| crystal | space group | measured | method | result |
|---|---|---|---|---|
| monoclinic Gd2BO3F3 | No. 14 | volume 11.89 Å³/atom (diffraction) | r2SCAN meta-GGA | cell volume per atom 11.8 A^3/atom |
| monoclinic PtMnCuO6 | No. 15 | - | r2SCAN+U | mean Cu Bader volume 8.8 Å3; mean Mn Bader volume 6.5 Å3; mean Pt Bader volume 11.5 Å3; mean O Bader volume 10.8 Å3 |